First-principles data

formula & symmetry & system & method & remark & bulk modulus [GPa] & experimental value \\
\hline
Co$_{8}$Ni & I4/mmm, #139 & - & GGA-PBEsol & - & 244 & - \\
Cd$_{2}$Sb$_{2}$Sr & P$\bar{3}$m1, #164 & - & MACE-MPA-0 (machine-learned potential) & - & 39 & - \\
IrNi$_{5}$ & C2/m, #12 & - & PET-OMat-S (machine-learned potential) & - & 215 & - \\
LaMo2SiGeC & P4mm & - & GGA-PBEsol & - & 174 & - \\
CoGe$_{2}$ (cobalt digermanide) & P4$_{2}$/mnm, #136 & - & HSE & - & 126 & - \\
Ga$_{2}$IrNb$_{5}$ & I4/mmm, #139 & - & GGA-PBEsol & - & 195 & - \\
CGe$_{3}$Sn$_{2}$ & P3m1, #156 & - & MACE-MPA-0 (machine-learned potential) & - & 62 & - \\
KLiWO$_{4}$ (lithium potassium tungstate) & I$\bar{4}$, #82 & - & GGA-PBEsol & - & 26 & - \\
HfN$_{4}$Ta$_{2}$Zr & R3m, #160 & - & PET-OMat-S (machine-learned potential) & - & 273 & - \\
Mn2FePt2CoAl2 & P-4m2 & - & PET-OMat-S (machine-learned potential) & - & 186 & - \\
Nb3Mo3Ni2 & P4mm & - & HSE & - & 217 & - \\
AlAuLiSc & F$\bar{4}$3m, #216 & - & GGA-PBEsol & - & 99 & - \\
full-Heusler HfNi2Sn & Fm-3m & - & CHGNet 0.3.0 (machine-learned potential) & - & 142 & - \\
Al$_{4}$As$_{4}$GaP & Imm2, #44 & - & GGA-PBEsol & - & 75 & - \\
Mo$_{5}$Ta$_{3}$ & P4/mmm, #123 & - & EAM (force field) & - & 232 & - \\
CdCu$_{2}$GeTe$_{4}$ & Ama2, #40 & - & MACE-MPA-0 (machine-learned potential) & - & 38 & - \\
Co3Cu3C2 & R32 & - & PET-OMat-S (machine-learned potential) & - & 176 & - \\
Cd$_{2}$HgTe$_{5}$Zn$_{2}$ & I$\bar{4}$m2, #119 & - & GGA-PBEsol & - & 45 & - \\
Co$_{3}$Cu & Pmmn, #59 & - & MACE-MPA-0 (machine-learned potential) & - & 165 & - \\
AlCoFeTi & F$\bar{4}$3m, #216 & - & MACE-MPA-0 (machine-learned potential) & - & 191 & - \\
SbSi & R3m, #160 & - & LDA & - & 38 & - \\
LaNiO6Cl & P312 & - & GGA-PBEsol & not the ground state & 146 & - \\
Mn3Zn & R-3m & - & PET-OMat-S (machine-learned potential) & - & 72 & - \\
LiNaNb$_{2}$Te$_{4}$ & P$\bar{3}$m1, #164 & in the NaLiNb$_{2}$Se$_{4}$ lattice & r²SCAN & - & 133 & - \\
NiPt$_{2}$Si$_{3}$Zr$_{3}$ & P3m1, #156 & in the Ti$_{3}$Pt$_{2}$NiSi$_{3}$ lattice & GGA-PBEsol & - & 269 & - \\
AlGaMg$_{4}$Pd$_{2}$ & P$\bar{6}$2m, #189 & - & PET-MAD-S 1.6 (machine-learned potential) & - & 80 & - \\
Ba$_{2}$GaTe$_{4}$ & P2$_{1}$/m, #11 & - & PET-OMAD-S (machine-learned potential) & - & 25 & - \\
VGe$_{2}$ (vanadium digermanide) & Fddd, #70 & - & r²SCAN & - & 141 & - \\
PdZn & Pmmn, #59 & - & HSE & - & 122 & - \\
Al$_{2}$CoTi & P4/mmm, #123 & - & GGA-PBEsol & - & 146 & - \\
tetragonal TlInTe2 & I4/mcm & - & GGA-PBEsol & - & 27 & bulk modulus = 19.4 GPa (tetragonal TlSe-type (B37), powder, high-pressure synchrotron XRD) \\
GaTl$_{2}$Zr & I4/mmm, #139 & - & HSE & - & 82 & - \\